Simulation summary

Calculations on Ca12Fe8Zr7TiSi4O48 in P-1 with r²SCAN+U yield a net magnetic moment μ of 0.0 μB/atom.
With DFT-r2SCAN, we obtain for the (11-20) facet of cadmium gallium bismuth sulfide CdGa4Bi4S in R3m an ionization energy of 4.5 eV.
With DFT-HSE06, we obtain for AgZnInTe3 in C2221 a calculated lowest direct bandgap of 1.21 eV and a calculated Eg (with SOC) of 0.96 eV.
Calculations on wurtzite-stannite Li2CdGeS4 with the study of doping limits (r²SCAN, against HSE06's band edges) yield an EC − EF at the n-type doping limit of 0.86 eV and a p-type doping limit relative to the valence band maximum of 1.02 eV.
With DFT-r2SCAN, we obtain for NaZrNi in Cmcm a volumetric mass density of 4.16 g/cc, a formation energy ΔEcp relative to the most competing phases of 207 meV/atom, a cohesion energy of 3.90 eV/atom and a DOS at EF of 0.37 per eV per atom.
Calculations on NiAl2O4 in Fd-3m with DFT-r2SCAN yield a largest local moment of 1.61 μB, a saturation magnetization of 0.00 T and a magnetic energy difference ΔE = E_other − EFM (lowest-energy other order) of -9 meV per magnetic atom.
With r²SCAN+rVV10, we obtain for the gadolinium vanadium oxide GdV2O4 in Pnma a formation energy per atom of -3.0 eV/atom.
With DFT-r2SCAN, we obtain for the radium strontium titanium oxide RaSr3Ti4O12 in P4/mmm a volumetric mass density of 5.90 g/cc, a formation energy ΔEcp relative to the most competing phases of 11 meV/atom and a cohesion energy of 6.39 eV/atom.
Calculations on the barium zirconium niobium oxide Ba3ZrNb2O9 in P63/mmc with DFT-HSE06 yield a calculated lowest direct bandgap of 1.69 eV, a calculated Eg (with SOC) of 1.37 eV, a volumetric mass density of 6.37 g/cc and a formation energy ΔEcp relative to the most competing phases of 12 meV/atom.
Calculations on the cobalt germanide CoGe53 in F-43m with DFT-r2SCAN yield an incompressibility of 71 GPa.
With the study of doping limits (r²SCAN, against HSE06's band edges), we obtain for CuHgSeCl in Pbam a p-type doping limit relative to the valence band maximum of 0.08 eV.
With DFT-HSE06, we obtain for CdAl4Sb4S in R3m a formation energy per atom of -0.4 eV/atom.
Calculations on the calcium manganese oxide Ca2Mn3O8 in C2/m with r²SCAN+U+rVV10 yield a modulus of elasticity in shear of 65 GPa and a modulus of elasticity in tension of 170 GPa.
With r²SCAN+rVV10, we obtain for intermetallic Sr2Au2Bi in Cmmm a net magnetic moment μ of 0.0 μB/atom.
Calculations on the barium strontium vanadium oxide Ba7Sr8VO16 in R-3m with r²SCAN0 yield a formation energy per atom of -2.8 eV/atom.
Calculations on the barium neptunium oxide BaNpO4 in Pbcm with r²SCAN+U yield a modulus of elasticity in shear of 43 GPa and a modulus of elasticity in tension of 112 GPa.
With r²SCANh, we obtain for scheelite-type europium(II) molybdate a calculated lowest direct bandgap of 0.68 eV, a calculated Eg (with SOC) of 0.62 eV, a volumetric mass density of 6.10 g/cc and a formation energy ΔEcp relative to the most competing phases of -93 meV/atom.
With r²SCAN+rVV10, we obtain for C4H4O3N2 in P212121 a V/N of 9 A^3/atom. In the lab, it shows a volume of 9.99 Å³/atom (168 K, diffraction).
Calculations on the cadmium rhodium oxide CdRh2O4 in Fd-3m with DFT-HSE06 yield a HSE06 bulk modulus of 196 GPa, a G_HSE06 of 55 GPa and a Young's modulus calculated with HSE06 of 151 GPa.
Calculations on Rb2CrS3 in C2/c with r²SCAN+rVV10 (remark: the magnetic order is undecided) yield a largest local moment of 1.97 μB, a saturation magnetization of 0.14 T and a magnetic energy difference ΔE = E_other − EFM (lowest-energy other order) of 1 meV per magnetic atom.
Calculations on the zirconium iron silicide ZrFe2Si2 in Pbcm (no spin) with DFT-r2SCAN yield a V/N of 13 A^3/atom.
With DFT-r2SCAN, we obtain for the copper zinc germanide Cu7Zn4Ge in P1 a formation energy per atom of -0.1 eV/atom.
With DFT-r2SCAN, we obtain for LaPd4In2 in I4/mmm an incompressibility of 117 GPa.
With r²SCAN, against HSE06's band edges, we obtain for the point defect Sb_S in ordered Mg0.5Cd0.5S in P-4m2 a donor CTL below the CB minimum of 1.99 eV, an acceptor level position above Ev of 1.86 eV and a depth ΔE of the deepest defect level from the closer of Ec and Ev of 1.29 eV.